Computed values

Task: estimate the r²SCAN result for the (0001) surface of Mn3Al10 (P63/mmc).
Answer: adsorption energy of intact N2 (r²SCAN) -0.13 eV

Task: estimate the r²SCAN result for Ti2TaPt5 (Ibam, orthorhombic).
Answer: magnetic moment 0.00 μB per atom

Q: What does r²SCAN give for a (001)-oriented surface of Y4ZnSi3 (Pmm2, orthorhombic)?
A: The surface energy σ is 1.00 J/m^2.

Task: estimate the r²SCAN+rVV10 result for AgZnGaTe3 (P-4).
Answer: magnetic moment 0.00 μB per atom

Q: What does r²SCAN give for Cs2Mg(SeO4)2·6H2O Tutton's salt?
A: The G is 8 GPa and the modulus of elasticity in tension is 23 GPa.

Q: What does r²SCAN+rVV10 give for wurtz-stannite Cu2ZnSiS4?
A: The cell volume per atom is 17.7 Å3/atom.
As measured, Cu2ZnSiS4 (Pmn21) has a volume of 18.26 Å³/atom (296 K, diffraction).

Q: What does r²SCAN give for the (010) surface of La2Ni2Zn (Immm) (no spin)?
A: The workfunction is 3.38 eV.

Q: What does optB86b-vdW give for a (10-2)-oriented surface of TiTe3 (P21/m, monoclinic)?
A: The workfunction is 4.81 eV.

Task: estimate the the study of doping limits (r²SCAN, against HSE06's band edges) result for ZnBe3Te4 (P-43m, cubic).
Answer: E_C − E_F at the n-type doping limit 0.81 eV, p-type doping limit relative to the valence band maximum -0.77 eV and larger of the doping-limit offsets E_C − E_lim(n) and E_lim(p) − E_V 0.81 eV

Q: What does r²SCAN give for a (112)-oriented surface of LuAu2 (I4/mmm, tetragonal)?
A: The workfunction is 3.41 eV.

Q: What does r²SCAN give for ScNiCu2 (I4/mmm)?
A: The incompressibility is 134 GPa.

Task: estimate the r²SCAN result for Zr2Ir (I4/mcm, tetragonal).
Answer: incompressibility 140 GPa

Q: What does r²SCAN give for Pb16AuTi15O48 (I4mm, tetragonal) (remark: the magnetic order is undecided)?
A: The maximum atomic magnetic moment μ_max is 0.50 Bohr magnetons, the saturation magnetisation μ_0M_s is 0.01 T and the energy gain of the FM state over the most stable alternative spin configuration is 0.0 meV per magnetic atom.

Q: What does r²SCAN give for Ba2MgO3 (C2/c, monoclinic)?
A: The elongation ratio of the Wulff shape is 1.08, the equilibrium crystal shape (ECS) flatness is 1.13, the fractional area of the dominant set of symmetry-equivalent faces on the Wulff polyhedron is 25 %, the surface energy weighted by Wulff facet area fractions is 0.74 J/m^2, the E_f of a 5 nm nanoparticle is -2.694 eV atom⁻¹ and the ECS sphericity is 0.921.

Task: estimate the r²SCAN result for the (010) surface of Gd5Si2BO13 (Pm) (remark: may be polar).
Answer: surface energy σ 2.10 J/m^2

Task: estimate the r²SCAN result for YAl7N8 (Cm, monoclinic).
Answer: E_form -1.53 eV atom⁻¹

Q: What does r²SCAN give for a (111)-oriented surface of Pt5AuS8 (F-43m, cubic)?
A: The surface energy σ is 0.59 J/m^2.

Q: What does r²SCAN+rVV10 give for BaTeF6 (Fdd2, orthorhombic)?
A: The incompressibility is 38 GPa.

Task: estimate the r²SCAN+rVV10 result for Mn4FeGa (C2/m, monoclinic).
Answer: E_form -0.12 eV atom⁻¹

Q: What does r²SCAN+rVV10 give for Rb2Ag2ZrS4 (C222, orthorhombic)?
A: The magnetic moment is 0.00 μB per atom.

Q: What does HSE give for RaGe4O9 (P321, trigonal)?
A: The calculated lowest direct bandgap is 5.00 eV and the calculated E_gap with SO coupling is 5.00 eV.

Task: estimate the r²SCAN0 result for Ca7Mg24ZnO32 (Fmmm, orthorhombic).
Answer: cell volume per atom 10.2 Å3/atom

Q: What does an optimally tuned hybrid with spin-orbit coupling give for BiAsO4 (I41/a)?
A: The calculated band gap is 4.33 eV.

Task: estimate the r²SCAN+U result for a (100)-oriented surface of normal spinel ZnFe2O4 (on: cation).
Answer: energy of adsorption of H2O at a metal or metalloid ion site -1.27 eV, energy of adsorption of NH3 at a metal or metalloid ion site -1.31 eV and adsorption energy difference (H2O minus NH3) at a metal or metalloid cation site 0.04 eV